Crystal  Symmetry  System  Theory  Remark  Result  measured
B1 OZn  -  +1.5% [001] uniaxial strain  PBEsol  -  calculated direct gap E_g,dir 2.222 eV  unstrained OZn (P63mc): band gap 3.2 eV (300 K)
Ba2AgAuO4  C2/m  +3.38% shear strain between [100] and [001]  PBE0+SOC  -  calculated direct gap E_g,dir 3.028 eV; strain energy 2.110 meV per atom; stress in shear 1.120 GPa  -
WN2  Fd-3m  +3.6% biaxial strain in the (001) plane  HSE06  -  calculated direct gap E_g,dir 1.129 eV  -
Ge3O8Si  No. 148  -  HSE06  -  calculated direct gap E_g,dir 3.643 eV  -
MgS  P42/mnm  +2% biaxial strain in the (110) plane, other dimensions held  PBEsol+D3  -  calculated direct gap E_g,dir 2.993 eV  -
sodium zinc tin chloride Na2ZnSnCl6  No. 146  lattice fixed to that of Na2CdSnCl6  r2SCAN  -  calculated direct gap E_g,dir 3.493 eV  -
calcium silver sulfide CaAg2S2  No. 164  -  PBEsol  -  calculated direct gap E_g,dir 0.773 eV  -
lithium sodium niobium sulfide LiNaNb2S6  No. 25  -  r2SCAN  -  calculated direct gap E_g,dir 0.720 eV  -
tungsten molybdenum sulfide WMoS4  No. 187  (0001) in-plane biaxial strain of +4.5%  vdW-DF3-opt2  -  calculated direct gap E_g,dir 1.091 eV  unstrained Mo0.5W0.5S2 (alloy, 2H, P63/mmc): smallest direct gap 1.94 eV (80 K, reflectance spectroscopy)
rubidium indium selenide RbInSe  No. 63  uniaxially strained by +2% along [010], zero transverse strain  r2SCANh  -  calculated direct gap E_g,dir 0.523 eV  -
AlAs2Ga3InSb3  No. 8  at 3 GPa  WC  -  calculated direct gap E_g,dir 0.356 eV  -
barium gallium niobium oxide Ba2GaNbO6  No. 225  (111) in-plane biaxial strain of +3%  TASK  -  calculated direct gap E_g,dir 3.932 eV  -
sodium indium iodide Na2InI3  No. 71  -  PBEsol0  -  calculated direct gap E_g,dir 3.581 eV  -
PbGeSi6  R3m  -  MN12-SX  -  calculated direct gap E_g,dir 0.392 eV  -
trigonal F6Li2Zr  -  -  QSGW  -  calculated direct gap E_g,dir 13.20 eV  -
beryllium sulfide BeS  No. 164  lattice fixed to that of BeSe  B3PW91  -  calculated direct gap E_g,dir 5.921 eV  -
scandium indium aluminum nitride Sc2InAlN4  No. 160  (0001) in-plane biaxial strain of +0.75%  AM05  -  calculated direct gap E_g,dir 1.560 eV  -
B2NP  No. 122  -1% [100] uniaxial strain  WC  -  calculated direct gap E_g,dir 2.281 eV  -
magnesium zinc oxide MgZnO2  No. 31  (001) in-plane biaxial strain of +1.6%  DD-r2SCANH  -  calculated direct gap E_g,dir 4.704 eV  MgZnO2 (alloy, P63mc): band gap 4.5 eV (film)
CSScY  No. 187  -  HSE06  doubtful  calculated direct gap E_g,dir 1.156 eV  -
MgHgS2  I-42d  -  HSE06  -  calculated direct gap E_g,dir 2.286 eV; directionally averaged hole effective mass (harmonic mean) 0.609 mₑ  -
zinc blende MgSe  No. 216  (111) in-plane biaxial strain of +0.75%  PBEsol+D3  -  calculated direct gap E_g,dir 2.605 eV  unstrained MgSe (zinc blende, F-43m): band gap 4.05 eV (300 K)
barium tin sulfide BaSnS2  No. 6  -  HSE06  -  calculated direct gap E_g,dir 1.292 eV  BaSnS2 (monoclinic, P21/c): band gap 2.4 eV
GeSiSn3  No. 160  +3.6% shear deformation between [1-100] and [0001]  HISS  -  calculated direct gap E_g,dir 0.262 eV; strain energy 4.310 meV per atom; stress in shear 1.310 GPa  -